How well do first-principles methods describe C7H5O2Cl (P21)?

Volume. Calculations give 10.76 Å³/atom with HSE06+D3, 10.43 Å³/atom with PET-MAD-S 1.6+D3(BJ) (machine-learned potential), 10.25 Å³/atom with r2SCAN+rVV10 and 10.39 Å³/atom with r2SCAN+D3(BJ). Experiment gives 11.10 Å³/atom (298 K, diffraction).